Formula & Symmetry & Theory & F ion's valence in the Hubbard-I limit & Energy to bring an electron from the filled bands into the f shell, in the Hubbard-I limit [eV] \\
\hline
EuAlTeO$_6$ & P312 & the Hubbard-I limit (on PBEsol, with multiplets scaled to measurement) & 3 & 3.3 \\
Ba$_3$Tm$_2$S$_6$ & R$\bar{3}$c & the Hubbard-I limit (on PBEsol, with multiplets scaled to measurement) & 3 & 3.3 \\